{"formula": "high-pressure orthorhombic WO2", "xc": "r²SCAN+U", "volume [Å³/atom]": 10.9, "measured": "WO2 (P21/c): volume 11.09 Å³/atom (diffraction)"}
{"formula": "SbSF", "sg": "No. 62", "xc": "r²SCAN+rVV10", "volume [Å³/atom]": 19.2}
{"formula": "Na3SrEu2Sb3", "sg": "No. 38", "xc": "r²SCAN+rVV10", "volume [Å³/atom]": 30.5}
{"formula": "RaV2O6", "sg": "No. 21", "xc": "r2SCAN", "volume [Å³/atom]": 16.5}
{"formula": "K2Te4O9", "sg": "No. 14", "xc": "r2SCAN", "volume [Å³/atom]": 17.4}
{"formula": "Cu3GaTe4", "sg": "R3m", "xc": "r²SCAN+rVV10", "volume [Å³/atom]": 25.7}
{"formula": "Sr4IrZn", "sg": "No. 15", "xc": "r2SCAN", "volume [Å³/atom]": 35.1}
{"formula": "C16H14Cu2I2N4S2", "sg": "No. 14", "xc": "r²SCAN+rVV10", "volume [Å³/atom]": 11.6}
{"formula": "Y3Os4Ge13", "sg": "No. 223", "xc": "r2SCAN", "volume [Å³/atom]": 18.4}
{"formula": "RbTlGeS3", "sg": "No. 12", "xc": "r²SCAN+rVV10", "volume [Å³/atom]": 28.3}
{"formula": "GeWF6", "sg": "No. 148", "xc": "r²SCAN+U", "volume [Å³/atom]": 15.1}
{"formula": "Ti2Fe2RhIrAl2", "sg": "No. 115", "xc": "r2SCAN", "volume [Å³/atom]": 13.1}